DFT results

At the DFT-r2SCAN level, NaCd4Bi3 in P4/mmm shows an atomic volume of 31.4 A^3/atom.
According to DFT-PBEsol, CsErCdTe3 in Cmcm (-0.75% uniaxial strain along [001]) has an atomic volume of 35.9 A^3/atom. As measured, unstrained CsErCdTe3 (Cmcm) has a volume of 36.59 Å³/atom (293 K, diffraction).
According to GFN1-xTB (tight binding), ZrW2MoSe3S5 in Pm (uniaxially strained by -0.5% along [100]) (remark: doubtful: it relaxed to a cell whose proportions differ from the given one's by over 8%) has an atomic volume of 18.9 A^3/atom.
According to PET-MAD-S 1.6 (machine-learned potential), ordered Mg2SnS1.5Te1.5 in P3m1 has an atomic volume of 23.9 A^3/atom.
At the DFT-HSE06 level, CuGaO2 in Pna21 shows an atomic volume of 12.0 A^3/atom. Experimentally, it has a volume of 11.90 Å³/atom (293 K, diffraction).
At the SevenNet-l3i5 (machine-learned potential) level, CaInNO in Pca21 shows an atomic volume of 17.1 A^3/atom.
According to DFT (LDA), ordered CuGa0.5Al0.5O2 in P-3m1 has an atomic volume of 10.2 A^3/atom.
At the MACE-MPA-0 (machine-learned potential) level, MoAl5 in R32 shows an atomic volume of 15.1 A^3/atom. As measured, MoAl5 (R-3c) has a volume of 15.47 Å³/atom (diffraction).
According to DFT-PBEsol, NbNi6Ge6 in P6/mmm has an atomic volume of 12.8 A^3/atom.
At the PBEsol+D3 level, orthorhombic SiS2 in Ibam (remark: doubtful: it relaxed to a cell whose proportions differ from the given one's by over 8%) shows an atomic volume of 22.8 A^3/atom. In the lab, it shows a volume of 24.65 Å³/atom (diffraction).
According to DFT-r2SCAN, Cu2HgSiSTe3 in Cm has an atomic volume of 25.7 A^3/atom.
According to DFT-r2SCAN, MnZnS2 in P3m1 (FM ordering) has an atomic volume of 20.9 A^3/atom.
According to r2SCAN+D3(BJ), C6H8FNO2 in P41 (remark: doubtful: the cell isn't fully relaxed) has an atomic volume of 8.1 A^3/atom. Measurements on it find a volume of 8.45 Å³/atom (150 K, diffraction).
According to DFT-r2SCAN, ReMn2Ga in Fm-3m has an atomic volume of 12.2 A^3/atom.
According to rev-vdW-DF2, Hf2Pt2SSe7 in P3m1 has an atomic volume of 22.7 A^3/atom.
According to DFT-PBEsol, RhCu5 in Amm2 has an atomic volume of 12.0 A^3/atom.
According to WC, NiAs-type BeTe (under an applied pressure of 20 GPa) has an atomic volume of 15.6 A^3/atom.
According to DFT-r2SCAN, LaPdSi2 in Cmcm (+0.75% biaxial strain in the (001) plane) has an atomic volume of 19.9 A^3/atom.
At the GFN1-xTB (tight binding) level, GaAl3As4 in R3m (-2% biaxial strain in the (0001) plane) shows an atomic volume of 21.7 A^3/atom.
According to DFT-HSE06, Sc5HfN5 in C2/m has an atomic volume of 12.4 A^3/atom.
According to GFN1-xTB (tight binding), InAl4As4Sb in I-4m2 has an atomic volume of 23.2 A^3/atom.
At the DFT-HSE06 level, WCuAl in Imma shows an atomic volume of 13.4 A^3/atom.
According to rev-vdW-DF2, Sn4S5Se2Te in P3m1 (-0.75% uniaxial strain along [11-20]) has an atomic volume of 24.8 A^3/atom.
At the DFT-HSE06 level, ScAgSe2 in P-3m1 (+0.75% biaxial strain in the (10-10) plane) shows an atomic volume of 22.1 A^3/atom.